Crystal  Symmetry  Case  Theory  Remark  Result  observed
CsCl-type ScRh (110)  -  9.0 Å thin film  HSE06  -  vacuum work function 4.02 eV  -
rock-salt tin monophosphide  Fm-3m, #225  Sb_Sn, site fraction 1/16  PBEsol  -  density of states within about 0.4 eV of the Fermi energy 0.330 states/eV per atom  -
Cs2 F6 Na1 Sc1  Fm-3m, #225  -  LDA  -  a 8.584 Å; calculated density 4.701 g/cc; avg. NN distance r_NN 2.238 Å; min. internuclear distance 2.001 Å  a = 8.853 Å (cubic, perovskite-related)
ordered Hf0.5Zr0.5O2  Cmmm, #65  -  MACE-MPA-0+D3(BJ) (machine-learned potential)  -  volume per atom 12.9 Å3/atom  -
rutile titanium(IV) oxide (100)  P4_2/mnm, #136  11.5 Å thin film  r2SCAN  -  E_vac − E_VBM 8.02 eV  TiO2 (P42/mnm): ionisation energy 8 eV ((110) face)
ordered Ge0.75Si0.25 (100)  C2/m, #12  slab thickness 13.0 Å, H-passivated  PBEsol  -  calculated direct gap E_g,dir 0.654 eV  -
Br2 Cl1 Cs1 Pb1  P4/mmm, #123  -  LDA  -  bulk modulus B 27 GPa  -
Ir1 Si1 Ta1 (010)  Pnma, #62  7.6 Å thin film  r2SCAN  -  vacuum work function 4.92 eV  -
chalcopyrite ZnSiP2  I-42d  (110) surface, 9.5 Å film  r2SCAN  -  surface formation energy 0.98 J m-2  -
dilithium cyanamide (100)  I4/mmm, #139  3.7 Å thin film  PBE  -  calculated E_g 3.53 eV  -
Cu4 K1 Se3  P4/mmm, #123  Cs_K, site fraction 1/4  r2SCAN  -  density of states within about 0.4 eV of the Fermi energy 0.485 states/eV per atom  -
Bi1 Sb1 Sn1 Te4  R3m, #160  2D sheet, 2-layer stack  rev-vdW-DF2  -  avg. NN distance r_NN 3.100 Å; height difference Δz between the highest and lowest atoms 25.21 Å; mean interlayer distance 14.01 Å  -
Co1 Ge1 Ru1 Zn1 (110)  F-43m, #216  4.1 Å thin film  PBEsol  -  surface formation energy 1.86 J m-2  -
Mo1 Nb1 S2 Se2  P-6m2, #187  -  GFN1-xTB (tight binding)  doubtful: it relaxed to a cell whose proportions differ from the given one's by over 8%  density of states within about 0.4 eV of the Fermi energy 0.582 states/eV per atom  -
W3Mo4  C2/m  -  EAM (force field)  -  Hill shear modulus 137.1 GPa; Hill Young's modulus E_H 355.8 GPa  -
FeNiB2  P21/m  -  PBEsol  -  volume per atom 7.7 Å3/atom  -